DFT results

Task: estimate the PBEsol result for orthorhombic Mg₂Cd₂SeTe₃ (#42) (+2.4% biaxial strain in the (001) plane, other dimensions held) (remark: without LO-TO splitting).
Answer: highest Γ-point phonon frequency 250 cm-1

Q: What does LDA give for trigonal InAlPAs (#156) (remark: without LO-TO splitting)?
A: The highest Γ-point phonon frequency is 386 cm-1.

Task: estimate the PET-OMat-S (machine-learned potential) result for TaCuAl2 (I4/mmm) (remark: without LO-TO splitting).
Answer: highest Γ-point phonon frequency 311 cm-1

Task: estimate the MACE-MPA-0+D3(BJ) (machine-learned potential) result for 2H-tungsten diselenide (-3.6% uniaxial strain along [0001]) (remark: without LO-TO splitting).
Answer: highest Γ-point phonon frequency 294 cm-1
Experimentally, unstrained WSe2 (P63/mmc) has a highest zone-centre phonon of 310 cm⁻¹ (resonant Raman scattering).

Task: estimate the Stillinger-Weber (force field) result for monoclinic ordered HgS₀.₅Se₀.₅ (#8) (remark: without LO-TO splitting).
Answer: highest Γ-point phonon frequency 340 cm-1

Q: What does LDA give for ZrCoBi (F-43m) (+0.75% uniaxial strain along [110]) (remark: without LO-TO splitting)?
A: The highest Γ-point phonon frequency is 232 cm-1.

Q: What does PBE give for hexagonal close-packed zirconium (+3.38% shear strain between [0001] and [1-100]) (remark: without LO-TO splitting)?
A: The highest Γ-point phonon frequency is 151 cm-1.

Task: estimate the SevenNet-0 (machine-learned potential) result for trigonal TiCr₂Ta₃C₆ (#143) (remark: without LO-TO splitting).
Answer: highest Γ-point phonon frequency 697 cm-1